According to GGA-PBEsol, a (10-10)-oriented surface of MnSn in P6/mmm (7.7 Å film) has a magnetic moment per atom of 1.3 μB/atom. According to HSE06, the (001) surface of ScMnSi in P4/nmm (13.3 Å film) has a magnetic moment per atom of 0.8 μB/atom. At the r²SCAN level, a (110)-oriented surface of RhCo in P4mm (7.4 Å film) shows a magnetic moment per atom of 1.5 μB/atom. At the r²SCAN level, a (001) film of NbV2Ga2 (about 10 Å thick ({110} on the underlying tetragonal axes), with Ti for the outermost V) (remark: doubtful) shows a magnetic moment per atom of 0.2 μB/atom. According to r²SCAN, a slab cut parallel to the (10-10) plane of Sc$_2$FeCo$_3$ (about 8 Å thick (on the ordered crystal's own axes)) has a magnetic moment per atom of 1.0 μB/atom. According to r²SCAN, TiMnS$_4$ in P2/m has a magnetic moment per atom of 0.5 μB/atom. At the r²SCAN level, a (101)-oriented surface of FeBi$_2$ in I4/mcm (10.9 Å film) shows a magnetic moment per atom of 0.9 μB/atom. At the r²SCAN level, a (110) film of NiCu4 (about 8 Å thick ({210} on the underlying cubic axes), with Ru for the outermost Cu) shows a magnetic moment per atom of 0.6 μB/atom. According to HSE06, a (10-10)-oriented surface of diiron silicide (Fe$_2$Si) in P-62m (5.6 Å film) has a magnetic moment per atom of 1.8 μB/atom. According to r²SCAN, a (100)-oriented surface of Ir$_2$Co in C2/m (18.6 Å film) has a magnetic moment per atom of 0.9 μB/atom. At the GGA-PBEsol level, FeCo4Ga5 in P4/mmm shows a magnetic moment per atom of 0.0 μB/atom. At the r²SCAN level, a (010)-oriented surface of TiHf$_2$NbO$_8$ in Cmmm (10.2 Å film) shows a magnetic moment per atom of 0.0 μB/atom. According to r2SCAN+D3(BJ), MnCoO4 in C2/m has a magnetic moment per atom of 0.7 μB/atom. At the GGA-PBEsol level, a (11-20)-oriented surface of AuCrTe$_2$ in R-3m (7.9 Å film) shows a magnetic moment per atom of 0.8 μB/atom. At the HSE06 level, a slab cut parallel to the (100) plane of FePtNi (about 8 Å thick (on the ordered crystal's own axes), with Pd for the outermost Fe) shows a magnetic moment per atom of 1.0 μB/atom. According to TM, L10 CoNi has a magnetic moment per atom of 1.2 μB/atom. In experiments on CoNi (alloy, Fm-3m), the saturation moment per atom is 1.235 μB (magnetic induction). At the r²SCAN level, KTmS$_2$ in R-3m shows a magnetic moment per atom of 0.5 μB/atom. At the LDA level, a (110)-oriented surface of CoNi$_4$ in I4/m (11.6 Å film) shows a magnetic moment per atom of 0.8 μB/atom. According to r²SCAN, a slab cut parallel to the (110) plane of Pt$_4$Pd$_5$Zn$_4$ (about 14 Å thick (on the ordered crystal's own axes), with Ir for the outermost Pt) has a magnetic moment per atom of 0.1 μB/atom. According to r²SCAN, the (010) surface of orthorhombic MnNiGe in Pnma (7.3 Å film) has a magnetic moment per atom of 1.4 μB/atom. At the HSE12s level, a (001) film of Ba2Sr2Zn (about 13 Å thick (on the ordered crystal's own axes), with Eu for the outermost Sr) shows a magnetic moment per atom of 3.1 μB/atom. At the r²SCAN level, a (010)-oriented surface of Pt$_6$NiZn$_2$ in Fmmm (11.2 Å film) shows a magnetic moment per atom of 0.2 μB/atom. At the r2SCAN+rVV10 level, a (100)-oriented surface of FePt$_2$Ni in I-4m2 (3.7 Å film) shows a magnetic moment per atom of 1.3 μB/atom. According to MS-B86bl, LaGd$_5$PtMg$_2$ in Amm2 has a magnetic moment per atom of 4.6 μB/atom. At the TM level, the (100) surface of Cr4Fe in C2/m (11.5 Å film) shows a magnetic moment per atom of 0.6 μB/atom. At the PBEsol+SOC level, a (111)-oriented surface of fcc cobalt (4.0 Å film) (remark: doubtful) shows a magnetic moment per atom of 1.7 μB/atom. According to r²SCAN, a (010)-oriented surface of NpPt in Cmcm (5.1 Å film) (remark: doubtful: the cells may be in different spin or electronic states, so their differences needn't come from the stated change) has a magnetic moment per atom of 2.2 μB/atom. According to GGA-PBEsol, a (110)-oriented surface of Fe$_2$Ni$_3$Cu in P4/mmm (7.0 Å film) has a magnetic moment per atom of 1.2 μB/atom. At the AM05 level, an atomically thin sheet of titanium trichloride (TiCl$_3$) shows a magnetic moment per atom of 0.2 μB/atom. According to HSE06, MnFe$_2$CoNi$_6$ in P2$_1$/m has a magnetic moment per atom of 1.7 μB/atom. At the r2SCAN+rVV10 level, an atomically thin sheet of PbMnBr$_4$ in P2/m (1 layer) shows a magnetic moment per atom of 0.8 μB/atom. According to HSE06, the (11-20) surface of CsCrSe2 in R-3m (5.8 Å film) has a magnetic moment per atom of 0.8 μB/atom.